DFT results

monoclinic ordered Zr₀.₅Hf₀.₅H₂ (C2/m) / MACE-MPA-0 (machine-learned potential) (remark: doubtful: it relaxed to a cell whose proportions differ from the given one's by over 8%) / elastic constant C44: 35.50 GPa / Poisson's ratio (Hill average): 0.385 / longitudinal speed of sound in a polycrystal: 5.154 km/s / transverse speed of sound in a polycrystal: 2.233 km/s / elastic Debye temperature: 360.4 K
tetragonal NbCu (P4/mmm) / PET-OMAD-S (machine-learned potential) / elastic constant C44: 95.66 GPa / Poisson's ratio (Hill average): 0.353 / longitudinal speed of sound in a polycrystal: 5.133 km/s / transverse speed of sound in a polycrystal: 2.445 km/s / elastic Debye temperature: 335.7 K
tetragonal MnFe₂Ni (P4/mmm), -1% uniaxial strain along [001] / MEAM (force field) / energy relative to the unstrained cell: 0.290 meV/atom / uniaxial stress, positive in tension: -0.772 GPa
TiFeH2 (Cmmm) / DFT (PBEsol) / density of states within about 0.4 eV of the Fermi level: 0.594 states/eV per atom / largest spin moment on one atom: 1.089 μB
rhombohedral ordered In₀.₅Ga₀.₅N (R3̄m), at 16 GPa / MACE-MPA-0 (machine-learned potential) / lowest optical phonon at the zone centre (negative if imaginary): 133.2 cm⁻¹
rhombohedral Fe₂HfTiO₆ (R3) / DFT-LDA (remark: doubtful: the run may have ended in a false, metastable or unconverged electronic or spin state) / density of states within about 0.2 eV of the Fermi level: 0.611 states/eV per atom / spin polarisation near the Fermi level: -85.75 % / largest spin moment on one atom: 3.084 μB
orthorhombic NbIrSi (Pnma) / r2SCAN meta-GGA / density of states within about 0.4 eV of the Fermi level: 0.330 states/eV per atom
MoTe2, sheet / HSE06@PBE / calculated smallest direct gap: 1.698 eV
hexagonal tungsten mononitride (P6̄m2), +1% biaxial strain in the (0001) plane / DFT (PBE) / lattice constant a: 2.896 Å / lattice constant c: 2.891 Å / density: 15.64 g/cm³ / mean distance to the nearest neighbour: 2.210 Å / shortest distance from W to its first shell of neighbours: 2.210 Å / longest distance from W to its first shell of neighbours: 2.210 Å; vs expt.: WN (hexagonal, WC type (Bh), P-6m2): a = 2.893, c = 2.826 Å (possibly oxygen-containing); unstrained WN (hexagonal, P-6m2): density = 15940 kg/m³
tetragonal ordered Ga₀.₈₇₅Al₀.₁₂₅P (P4̄m2), -1.2% biaxial strain in the (001) plane / DFT (PBEsol) / volume: 19.9 Å³/atom
monoclinic In₂CuSn (C2/m), at 1.5 GPa / PBEsol+D3(BJ) / density of states within about 0.2 eV of the Fermi level: 0.375 states/eV per atom / mean Fermi velocity: 11.46 10⁵ m/s
BaCdF2Cl2 (R-3m) / DFT (PBE) (remark: doubtful) / hole mass (harmonic mean over directions): 4.410 m_e
spinel MnIn₂O₄, -0.75% biaxial strain in the (001) plane / DFT (PBE) / largest spin moment on one atom: 3.981 μB / energy relative to the unstrained cell: 0.803 meV/atom / mean in-plane stress, positive in tension: -1.298 GPa
rhombohedral InBN₂ (R3m) / DFT (PBE) / volume: 10.8 Å³/atom
trigonal ordered Mg₀.₂₅Zn₀.₇₅O (P3m1), +1.6% uniaxial strain along [1-100] / DFT-LDA / hole mass (harmonic mean over directions): 0.658 m_e / energy relative to the unstrained cell: 1.106 meV/atom / uniaxial stress, positive in tension: 2.050 GPa
B2AlP2N (P3m1) / PBEsol+SOC / density of states within about 0.2 eV of the Fermi level: 0.257 states/eV per atom
orthorhombic Cs₂Au₂Br₅Cl (Fmm2) / PET-MAD-S 1.6 (machine-learned potential) / energy of formation: -1.18 eV/atom
monoclinic Mg₃Cd₄HgS₈ (Pm) / GLLB-SC / mean electron mass: 0.23 m_e
orthorhombic platinum digermanide (Pnnm), -0.5% biaxial strain in the (100) plane / DFT (PBE) / longest distance from Pt to its first shell of neighbours: 2.571 Å / strain normal to the (100) plane: 0.478 %
RuSbS (P21/c), +0.75% uniaxial strain along [010] / DFT (PBE) (remark: doubtful) / mean electron mass: 0.65 m_e
hexagonal chromium disilicide, +1.2% uniaxial strain along [0001] / GW (G0W0@PBE) / calculated band gap: 0.49 eV; vs expt.: unstrained CrSi2 (hexagonal C40, P6222): band gap = 0.4 eV (quoted from earlier experiments)
tetragonal Hf₃VCN₃ (I4mm) / r2SCAN meta-GGA (remark: doubtful) / density of states within about 0.2 eV of the Fermi level: 0.447 states/eV per atom
GeSi3 (C2/m) / DFT-LDA / volume: 20.1 Å³/atom
tetragonal Na₂MnNiO₄ (I4̄m2), -0.8% biaxial strain in the (100) plane / PET-OMat-S (machine-learned potential) / volume: 10.5 Å³/atom